Within rev-vdW-DF2, RbH2PO4 in P1 is found to have a ρ of 2.66 g/cm3 and a formation energy with respect to competing phases of 39 meV per atom. As measured, RbH2PO4 (tetragonal, I-42d) has a density of 2.8 g/cm³ (single crystal, 298 K).
rhombohedral CrVO$_{3}$ in R3c (start: HSE06) was studied in spin-polarised G₀W₀@HSE06, where its height of the lowest empty d state above the conduction band bottom from one-shot GW on top of HSE06 equals 0.00 eV.
monoclinic KMnSi$_{2}$O$_{6}$ in C2/c was studied in r2SCAN+U, where its average volume per atom equals 11.3 Å^3/atom.
Within r2SCAN, orthorhombic HfNiBe in Pnma (remark: metallic, and in good metals electrons carry most of the heat) is found to have a Debye sound velocity of 2.92 km/s, a maximum sound velocity over all directions of 5.38 km/s, a minimum sound velocity over all directions of 1.89 km/s, a polycrystalline acoustic impedance of 50.8 MRayl and a Cahill–Watson–Pohl κ$_{L}$,min at room temperature of 0.91 W/(m K).
tetragonal Cs$_{2}$NiCl$_{5}$ in P4/mmm was studied in r2SCAN, where its site magnetic moment (max.) equals 0.80 μ_B and its volume magnetization μ$_{0M}$ equals 0.00 T.
cubic Co$_{2}$Zn$_{3}$ in P4$_{1}$32 was studied in r2SCAN, where its site magnetic moment (max.) equals 1.68 μ_B, its volume magnetization μ$_{0M}$ equals 0.59 T, its spin polarization ratio at the Fermi energy (absolute value) equals 30 % and its energy change from FM to the most stable non-FM ordering equals 70 meV per magnetic atom.
α-CaAlF$_{5}$ in C2/c was studied in r2SCAN, where its G equals 40 GPa and its Young's modulus equals 105 GPa.
triclinic Cs$_{5}$Na$_{4}$Ce$_{3}$F$_{18}$ in P1 was studied in r2SCAN+U, where its ΔH$_{f}$ equals -3.53 eV/atom.
EuScIr4 in F-43m was studied in r2SCAN, where its average volume per atom equals 17.5 Å^3/atom.
monoclinic CsRb$_{2}$InF$_{6}$ in Pc was studied in r2SCAN, where its ΔH$_{f}$ equals -2.98 eV/atom.
PaAl3 in I4/mmm was studied in r2SCAN, where its average volume per atom equals 20.0 Å^3/atom.
Within r2SCAN, orthorhombic LiLaTi$_{2}$O$_{6}$ in Pmma is found to have an average volume per atom of 11.3 Å^3/atom.
AgAuGa2O4 in R3m was studied in r2SCAN, where its magnetic moment equals 0.00 μB per atom.
Within r2SCAN, orthorhombic Y$_{4}$BiO$_{4}$Br in Imma is found to have a magnetic moment of 0.00 μB per atom.
Within r2SCAN, monoclinic FeNiAs$_{4}$ in P2/m is found to have a ΔH$_{f}$ of -0.22 eV/atom.
CsClO4 in F-43m was studied in r2SCAN, where its magnetic moment equals 0.00 μB per atom.
Within r2SCAN, monoclinic SrMo$_{2}$O$_{7}$ in C2/c is found to have a G of 12.6 GPa and a Young's modulus of 33.9 GPa.
Within HSE06, tetragonal RbNaPbSe$_{2}$ in I-4m2 is found to have a calculated E$_{gap}$ of 0.88 eV.
BaS2O7 in Imm2 was studied in HSE06, where its average volume per atom equals 17.7 Å^3/atom.
triclinic Fe$_{7}$NiRh in P1 was studied in r2SCAN, where its ρ equals 8.46 g/cm3, its formation energy with respect to competing phases equals 28 meV per atom, its cohesive energy (E$_{coh}$) equals 4.83 eV/atom and its N(E$_{F}$) equals 0.49 per eV per atom.
Within DD-r2SCANH with spin-orbit coupling, tetragonal LiYO$_{2}$ is found to have a minimum direct energy gap less the fundamental gap with the dielectric-dependent hybrid DD-r²SCANH of 0.01 eV.
tetragonal ScBeP in I4$_{1}$md was studied in r2SCAN, where its magnetic moment equals 0.00 μB per atom.
orthorhombic K$_{2}$NiF$_{5}$ in Immm was studied in r2SCAN+U, where its average volume per atom equals 15.5 Å^3/atom.
monoclinic CaY$_{2}$Te$_{4}$ in C2/m was studied in r2SCAN+rVV10, where its ρ equals 5.02 g/cm3, its formation energy with respect to competing phases equals 3 meV per atom and its cohesive energy (E$_{coh}$) equals 4.74 eV/atom.
orthorhombic Na$_{4}$P$_{2}$Se$_{6}$ in Cmce was studied in r2SCAN, where its ΔH$_{f}$ equals -0.85 eV/atom.
CaCrF5 in C2/c was studied in the learned potential PET-OMATPES (at r2SCAN+U+rVV10's structures), where its energy in excess of the mixture or the other attempt from a machine-learned interatomic potential equals 14 meV per atom and its MLIP pressure at the DFT cell equals 1 GPa.
orthorhombic Ba$_{2}$YInO$_{5}$ in Ima2 was studied in r2SCAN, where its magnetic moment equals 0.00 μB per atom.
orthorhombic TiOF$_{2}$ in Amm2 (element: K) was studied in r2SCAN+U, where its mean binding energy of potassium atoms occupying interstitial voids equals 2.78 eV/atom, its average K intercalation voltage equals 2.78 V, its ΔV/V$_{0}$ on K insertion equals 2.9 %, its number of K atoms inserted per formula unit equals 0.33 and its energy above the convex hull of competing phases when fully loaded with potassium equals 45 meV per atom.
Within r2SCAN+rVV10, tetragonal RbZnSb in P4/nmm is found to have a calculated E$_{gap}$ of 0.00 eV.
orthorhombic Sr$_{2}$BrClF$_{2}$ in Pmma was studied in PBE, where its ΔH$_{f}$ equals -3.16 eV/atom.
WMo2C3 in P-62m was studied in r2SCAN, where its G equals 268 GPa and its Young's modulus equals 649 GPa.
Within r2SCAN, cubic WC in Pm-3m is found to have an incompressibility of 309 GPa. In experiments on WC (P-6m2), the bulk modulus is 397 GPa (powder, synchrotron XRD in a diamond anvil cell).